DFT results

Q: What does HISS give for Ta5Al [C2/m] (at 9 GPa)?
A: The density of electronic states g(E) within roughly 0.2 eV on either side of the Fermi level is 0.489 states/eV per atom.

Q: What does r2SCAN-L give for Sr2Au6In [Fm-3m] (at 1 GPa) (remark: doubtful)?
A: The density of electronic states g(E) within roughly 0.2 eV on either side of the Fermi level is 0.237 states/eV per atom.

Q: What does DFT (r2SCAN) give for Ru$_2$IrSc [P4/mmm]?
A: The density of electronic states g(E) within roughly 0.2 eV on either side of the Fermi level is 1.062 states/eV per atom and the average v$_F$ is 4.279 10⁵ m/s.

Q: What does MS2 give for Zr$_5$Sb [Cmmm]?
A: The density of electronic states g(E) within roughly 0.2 eV on either side of the Fermi level is 1.111 states/eV per atom.

Q: What does hybrid DFT (HSE06) give for AlScGe [Cmcm]?
A: The density of electronic states g(E) within roughly 0.2 eV on either side of the Fermi level is 0.250 states/eV per atom.

Q: What does hybrid DFT (HSE06) give for Bi$_2$AlSe$_4$ [R$\bar{3}$m]?
A: The density of electronic states g(E) within roughly 0.2 eV on either side of the Fermi level is 0.306 states/eV per atom.

Q: What does vdW-DF3-opt1 give for SnInAg [F$\bar{4}$3m]?
A: The density of electronic states g(E) within roughly 0.2 eV on either side of the Fermi level is 0.371 states/eV per atom, the average v$_F$ is 9.470 10⁵ m/s, the elastic modulus C$_{11}$ is 52.96 GPa, the elastic modulus C$_{12}$ is 57.54 GPa and the elastic modulus C$_{44}$ is -6.65 GPa.

Task: estimate the DFT (PBEsol) result for Al$_2$Rh$_4$FeCd [P4/mmm].
Answer: density of electronic states g(E) within roughly 0.2 eV on either side of the Fermi level 0.234 states/eV per atom, electron spin polarization in an energy window around E$_F$ -13.76 %, shear modulus (VRH average) 91.30 GPa, E$_{Hill}$ 238.3 GPa, elastic modulus C$_{11}$ 334.2 GPa and elastic modulus C$_{12}$ 120.7 GPa

Task: estimate the DFT (r2SCAN) result for Cu3Au-type Cu$_3$Pd (-3% uniaxial strain along [111], other dimensions held).
Answer: density of electronic states g(E) within roughly 0.2 eV on either side of the Fermi level 0.328 states/eV per atom, average v$_F$ 7.617 10⁵ m/s, E$_{strain}$ 10.56 meV/atom and uniaxial stress (+ tensile, − compressive) -9.340 GPa

Task: estimate the DFT (LDA) result for NbSiSe [P4/nmm] (+1.6% biaxial strain in the (001) plane, other dimensions held).
Answer: density of electronic states g(E) within roughly 0.2 eV on either side of the Fermi level 0.444 states/eV per atom

Q: What does HSE12s give for Pd$_4$Os$_3$ [C2/m]?
A: The density of electronic states g(E) within roughly 0.2 eV on either side of the Fermi level is 0.723 states/eV per atom.

Task: estimate the DFT (PBEsol) result for NiPtZr$_3$Hf$_3$ [R3].
Answer: density of electronic states g(E) within roughly 0.2 eV on either side of the Fermi level 1.169 states/eV per atom, shear modulus (VRH average) 23.02 GPa, E$_{Hill}$ 65.36 GPa, elastic modulus C$_{11}$ 165.8 GPa, elastic modulus C$_{12}$ 111.4 GPa and elastic modulus C$_{13}$ 128.6 GPa

Q: What does SOGGA give for Bi$_2$In$_2$Cs$_2$S [I4/mmm]?
A: The density of electronic states g(E) within roughly 0.2 eV on either side of the Fermi level is 0.442 states/eV per atom.

Task: estimate the DFT (r2SCAN) result for Ni$_2$Au$_6$Ta [C2/m] (on the lattice of TaPt6Ni2).
Answer: density of electronic states g(E) within roughly 0.2 eV on either side of the Fermi level 0.343 states/eV per atom

Task: estimate the DFT (LDA) result for CrB-type YGe.
Answer: density of electronic states g(E) within roughly 0.2 eV on either side of the Fermi level 0.486 states/eV per atom and average v$_F$ 4.753 10⁵ m/s

Q: What does SOGGA11 give for Pd$_8$Pt [I4/mmm]?
A: The density of electronic states g(E) within roughly 0.2 eV on either side of the Fermi level is 2.188 states/eV per atom.

Task: estimate the DFT (PBEsol) result for GaZnV [P6$_3$/mmc] (at 1.5 GPa).
Answer: density of electronic states g(E) within roughly 0.2 eV on either side of the Fermi level 0.619 states/eV per atom, electron spin polarization in an energy window around E$_F$ 43.63 %, largest local magnetic moment (spin contribution) 0.933 μB, magnetocrystalline anisotropy K per atom (K > 0 for an easy axis) -0.067 meV/atom, K$_u$ -0.779 MJ/m³ and orbital contribution to the magnetic moment of the most magnetic element -0.014 μB

Task: estimate the MGGAC result for LaOs2Ge2 [I4/mmm].
Answer: density of electronic states g(E) within roughly 0.2 eV on either side of the Fermi level 0.524 states/eV per atom

Q: What does DFT (LDA) give for W [Fd$\bar{3}$m]?
A: The density of electronic states g(E) within roughly 0.2 eV on either side of the Fermi level is 1.359 states/eV per atom.

Task: estimate the optPBE-vdW result for Sn$_2$NiCoCa [I$\bar{4}$m2].
Answer: density of electronic states g(E) within roughly 0.2 eV on either side of the Fermi level 0.672 states/eV per atom, electron spin polarization in an energy window around E$_F$ -7.00 % and largest local magnetic moment (spin contribution) 0.871 μB

Q: What does hybrid DFT (HSE06) give for PbAlNi [F$\bar{4}$3m]?
A: The density of electronic states g(E) within roughly 0.2 eV on either side of the Fermi level is 0.271 states/eV per atom and the average v$_F$ is 12.07 10⁵ m/s.

Task: estimate the DFT (PBEsol) result for TaNb2MoC4 [Cm] (+1.8% shear strain between [100] and [010]).
Answer: density of electronic states g(E) within roughly 0.2 eV on either side of the Fermi level 0.315 states/eV per atom, E$_{strain}$ 3.014 meV/atom and shear stress 4.950 GPa

Q: What does MS-B86bl give for Sn$_2$Mn$_2$Yb [I4/mmm] (on the lattice of YbMn2Ge2) (remark: 4f moments left out)?
A: The density of electronic states g(E) within roughly 0.2 eV on either side of the Fermi level is 0.509 states/eV per atom, the electron spin polarization in an energy window around E$_F$ is -35.03 % and the largest local magnetic moment (spin contribution) is 2.390 μB.

Task: estimate the DFT (PBEsol) result for Ru9Ni [P-6m2].
Answer: density of electronic states g(E) within roughly 0.2 eV on either side of the Fermi level 0.896 states/eV per atom

Q: What does PBEsol+SOC give for Fe$_2$Sb$_3$ [R$\bar{3}$c] (-1.5% biaxial strain in the (0001) plane)?
A: The density of electronic states g(E) within roughly 0.2 eV on either side of the Fermi level is 0.747 states/eV per atom, the largest local magnetic moment (spin contribution) is 0.491 μB and the maximum on-site orbital magnetic moment (absolute value) is 0.023 μB.

Task: estimate the DFT (PBEsol) result for BaLaFe2O5 [P4/mmm] (no spin).
Answer: density of electronic states g(E) within roughly 0.2 eV on either side of the Fermi level 1.280 states/eV per atom

In the lab, MnS2 (pyrite, Pa-3) shows an ordered moment of 5 μB (for Mn).
Q: What does rVV10 give for MnS$_2$ [R$\bar{3}$m]?
A: The density of electronic states g(E) within roughly 0.2 eV on either side of the Fermi level is 0.263 states/eV per atom, the average v$_F$ is 1.936 10⁵ m/s, the electron spin polarization in an energy window around E$_F$ is -19.54 % and the largest local magnetic moment (spin contribution) is 2.833 μB.

Q: What does PBEsol+SOC give for TiMnPd6 [P4/mmm] (at 10 GPa)?
A: The density of electronic states g(E) within roughly 0.2 eV on either side of the Fermi level is 0.704 states/eV per atom, the largest local magnetic moment (spin contribution) is 3.759 μB and the maximum on-site orbital magnetic moment (absolute value) is 0.012 μB.

Measurements on PtCo (P4/mmm) find an ordered moment of 1.7 μB (for Co, on a powder).
Task: estimate the hybrid DFT (HSE06) result for fct PtCo (+3.38% shear strain between [100] and [001]).
Answer: density of electronic states g(E) within roughly 0.2 eV on either side of the Fermi level 0.296 states/eV per atom, electron spin polarization in an energy window around E$_F$ -25.90 %, largest local magnetic moment (spin contribution) 2.498 μB, E$_{strain}$ -0.321 meV/atom and shear stress 2.961 GPa

Task: estimate the DFT (PBEsol) result for SrBaHfVO6 [F-43m].
Answer: density of electronic states g(E) within roughly 0.2 eV on either side of the Fermi level 0.323 states/eV per atom, electron spin polarization in an energy window around E$_F$ 95.68 % and largest local magnetic moment (spin contribution) 0.905 μB

Q: What does DFT (LDA) give for Co$_4$Ir$_3$ [Immm] (at 6 GPa)?
A: The density of electronic states g(E) within roughly 0.2 eV on either side of the Fermi level is 1.474 states/eV per atom, the electron spin polarization in an energy window around E$_F$ is 4.52 % and the largest local magnetic moment (spin contribution) is 0.636 μB.

Q: What does hybrid DFT (HSE06) give for TiNb2WC4 [R3m]?
A: The density of electronic states g(E) within roughly 0.2 eV on either side of the Fermi level is 0.277 states/eV per atom.